Simulation summary

[hybrid DFT (HSE06)] cubic Ra₂CaMoO₆ (Fm3̄m): calculated band gap E_g = 3.56 eV
[hybrid DFT (HSE06)] monoclinic Sr₆Lu₁₇AgO₃₂ (Pm): calculated band gap E_g = 4.63 eV
[hybrid DFT (HSE06)] trigonal CsLuF₄ (P3̄m1): calculated band gap E_g = 8.80 eV
[DFT-PBE] tetragonal Ca₄GdMg₄ (I4/mmm): calculated band gap E_g = 0.00 eV
[r2SCAN+rVV10] monoclinic RbAuCl₃ (C2/m): calculated band gap E_g = 0.46 eV
[GW (G0W0 from r2SCAN)] orthorhombic Li₅GeN₃ (Imm2), start: r²SCAN: calculated band gap E_g = 3.60 eV
[DFT (r2SCAN)] Cs2RbScAs2O6 (P-3m1): calculated band gap E_g = 3.51 eV
[DFT (r2SCAN)] rhombohedral Li₂ZrTeO₆ (R3): calculated band gap E_g = 3.74 eV [observed: band gap = 4.08 eV]
[hybrid DFT (HSE06)] trigonal RbNaBeF₄ (P3m1): calculated band gap E_g = 8.64 eV
[DFT (r2SCAN)] K3Sb7 (P63mc): calculated band gap E_g = 1.53 eV
[DFT (r2SCAN)] Sr2FeCrAsO3 (P4/nmm): calculated band gap E_g = 0.33 eV
[hybrid DFT (HSE06)] Rb2Pt3O4 (R-3m): calculated band gap E_g = 2.80 eV
[DFT-PBE] hexagonal Lu₃O₃(BO₃) (P6₃/m): calculated band gap E_g = 4.01 eV
[hybrid DFT (HSE06)] high-pressure clinoenstatite (MgSiO₃): calculated band gap E_g = 6.66 eV [observed: MgSiO3 (enstatite, Pbca): band gap = 8.8 eV (300 K, normal-incidence specular reflectance)]
[r2SCAN+D4] orthorhombic Cd(OH)₂ (Cmc2₁): calculated band gap E_g = 2.09 eV [observed: Cd(OH)2 (P-3m1): band gap = 4.45 eV (nanostructure, 40 nm, optical absorption)]
[hybrid DFT (HSE06)] AcThTaO6 (Cmc21): calculated band gap E_g = 4.54 eV